AgCuMnO4 (P2/m) by r2SCAN+U (remark: the magnetic order is undecided) → site magnetic moment (max.) 2.63 μB, saturation magnetisation μ_0M_s 0.00 T, absolute value of the spin polarization at EF 0.0 %, energy of the lowest non-ferromagnetic order relative to the ferromagnetic state -1 meV per magnetic atom
lithium europium hydride (LiEuH3) (Pm-3m, No. 221) by r2SCAN+rVV10 → site magnetic moment (max.) 6.75 μB, saturation magnetisation μ_0M_s 1.61 T, absolute value of the spin polarization at EF 100 %, energy of the lowest non-ferromagnetic order relative to the ferromagnetic state 29 meV per magnetic atom
barium vanadium oxide (BaVO3) (Pm-3m, No. 221) by r2SCAN meta-GGA → site magnetic moment (max.) 0.87 μB, saturation magnetisation μ_0M_s 0.19 T, absolute value of the spin polarization at EF 100 %, energy of the lowest non-ferromagnetic order relative to the ferromagnetic state 12.9 meV per magnetic atom
zirconium iron boride (ZrFeB) (P4/nmm, No. 129) by GGA-PBE → site magnetic moment (max.) 1.24 μB, saturation magnetisation μ_0M_s 0.35 T, absolute value of the spin polarization at EF 1 %, energy of the lowest non-ferromagnetic order relative to the ferromagnetic state 1 meV per magnetic atom
copper aluminum chromium selenide (Cu7Al7Cr6Se20) (C2, No. 5) by HSE06+D3 → site magnetic moment (max.) 3.50 μB, saturation magnetisation μ_0M_s 0.32 T
GdMg6Ag intermetallic (Fm-3m, No. 225) by r2SCAN meta-GGA → site magnetic moment (max.) 7.83 μB, saturation magnetisation μ_0M_s 0.62 T, absolute value of the spin polarization at EF 31 %, energy of the lowest non-ferromagnetic order relative to the ferromagnetic state 242 meV per magnetic atom
manganese(II) fluoride (P-31m, No. 162) by r2SCAN+U → site magnetic moment (max.) 4.30 μB, saturation magnetisation μ_0M_s 0.50 T, energy of the lowest non-ferromagnetic order relative to the ferromagnetic state -20.6 meV per magnetic atom; vs experimental value: MnF2 (rutile, P42/mnm): ordered moment 5 μB (for Mn)
Co3Pt4Ga intermetallic (P4/mmm, No. 123) by r2SCAN meta-GGA → site magnetic moment (max.) 2.21 μB, saturation magnetisation μ_0M_s 0.00 T, absolute value of the spin polarization at EF 0.0 %, energy of the lowest non-ferromagnetic order relative to the ferromagnetic state -6 meV per magnetic atom
Zr2Al intermetallic (Cmmm, No. 65) by r2SCAN meta-GGA (remark: the magnetic order is undecided) → site magnetic moment (max.) 0.18 μB, saturation magnetisation μ_0M_s 0.00 T, absolute value of the spin polarization at EF 0.0 %, energy of the lowest non-ferromagnetic order relative to the ferromagnetic state -3 meV per magnetic atom
radium actinium silver oxide (RaAc2AgO5) (P4/mbm, No. 127) by r2SCAN meta-GGA (remark: the magnetic order is undecided) → site magnetic moment (max.) 0.40 μB, saturation magnetisation μ_0M_s 0.07 T, energy of the lowest non-ferromagnetic order relative to the ferromagnetic state 0.0 meV per magnetic atom
GdZrAs (I4/mmm) by r2SCAN meta-GGA → site magnetic moment (max.) 7.29 μB, saturation magnetisation μ_0M_s 0.00 T, absolute value of the spin polarization at EF 0.0 %, energy of the lowest non-ferromagnetic order relative to the ferromagnetic state -13 meV per magnetic atom
MnS (Pm-3m) by r2SCAN meta-GGA → site magnetic moment (max.) 4.28 μB, saturation magnetisation μ_0M_s 0.00 T, absolute value of the spin polarization at EF 0.0 %, energy of the lowest non-ferromagnetic order relative to the ferromagnetic state -231 meV per magnetic atom; vs experimental value: MnS (α, Fm-3m): ordered moment 5 μB (for Mn, low temperature, neutron diffraction)
iron zinc nitride (Fe3ZnN) (R-3m, No. 166) by r2SCAN meta-GGA (remark: the magnetic order is undecided) → site magnetic moment (max.) 2.38 μB, saturation magnetisation μ_0M_s 0.00 T, absolute value of the spin polarization at EF 0.0 %, energy of the lowest non-ferromagnetic order relative to the ferromagnetic state -3.3 meV per magnetic atom; vs experimental value: Fe3ZnN (Pm-3m): saturation moment per atom 0.9576 μB (5 K, magnetometry)
MnGaAsTe (P-4m2) by r2SCAN meta-GGA → site magnetic moment (max.) 3.94 μB, saturation magnetisation μ_0M_s 0.01 T, absolute value of the spin polarization at EF 43 %, energy of the lowest non-ferromagnetic order relative to the ferromagnetic state -360 meV per magnetic atom
marcasite-type chromium diantimonide by r2SCAN+rVV10 → site magnetic moment (max.) 2.99 μB, saturation magnetisation μ_0M_s 0.00 T, absolute value of the spin polarization at EF 0.0 %, energy of the lowest non-ferromagnetic order relative to the ferromagnetic state -67 meV per magnetic atom; vs experimental value: ordered moment 1.9 μB (orthorhombic marcasite, for Cr, neutron diffraction); CrSb2 (I4/mcm): saturation moment per atom 0.4 μB (saturation moment)
lithium osmate (P63, No. 173) by r2SCAN meta-GGA → site magnetic moment (max.) 1.11 μB, saturation magnetisation μ_0M_s 0.00 T
Ba4Mn2Nb2O11 (Pm) by r2SCAN+U → site magnetic moment (max.) 3.90 μB, saturation magnetisation μ_0M_s 0.00 T, energy of the lowest non-ferromagnetic order relative to the ferromagnetic state -105 meV per magnetic atom
cadmium manganese oxide (CdMn3O4) (R-3m, No. 166) by r2SCAN+U → site magnetic moment (max.) 4.27 μB, saturation magnetisation μ_0M_s 0.00 T, energy of the lowest non-ferromagnetic order relative to the ferromagnetic state -52 meV per magnetic atom
calcium iridium nitride (Ca5Ir2N6) (I4/mmm, No. 139) by r2SCAN meta-GGA → site magnetic moment (max.) 0.26 μB, saturation magnetisation μ_0M_s 0.01 T, absolute value of the spin polarization at EF 44 %, energy of the lowest non-ferromagnetic order relative to the ferromagnetic state 44 meV per magnetic atom
Ta2VSn intermetallic (P42/mmc, No. 131) by r2SCAN meta-GGA → site magnetic moment (max.) 1.46 μB, saturation magnetisation μ_0M_s 0.00 T, absolute value of the spin polarization at EF 0.0 %, energy of the lowest non-ferromagnetic order relative to the ferromagnetic state -66 meV per magnetic atom
lithium nickel fluoride (LiNiF4) (C2/m, No. 12) by r2SCAN+U → site magnetic moment (max.) 0.94 μB, saturation magnetisation μ_0M_s 0.00 T, energy of the lowest non-ferromagnetic order relative to the ferromagnetic state -4 meV per magnetic atom
rubidium strontium ruthenium oxide (RbSrRuO4) (P4/nmm, No. 129) by r2SCAN meta-GGA → site magnetic moment (max.) 1.29 μB, saturation magnetisation μ_0M_s 0.00 T, energy of the lowest non-ferromagnetic order relative to the ferromagnetic state -87 meV per magnetic atom
Lu6Co2Ga intermetallic (Immm, No. 71) by r2SCAN meta-GGA (remark: the magnetic order is undecided) → site magnetic moment (max.) 0.60 μB, saturation magnetisation μ_0M_s 0.00 T, absolute value of the spin polarization at EF 0.0 %, energy of the lowest non-ferromagnetic order relative to the ferromagnetic state -3 meV per magnetic atom
vanadium(III) bromide (P-1, No. 2) by HSE06 hybrid DFT → site magnetic moment (max.) 1.84 μB, saturation magnetisation μ_0M_s 0.18 T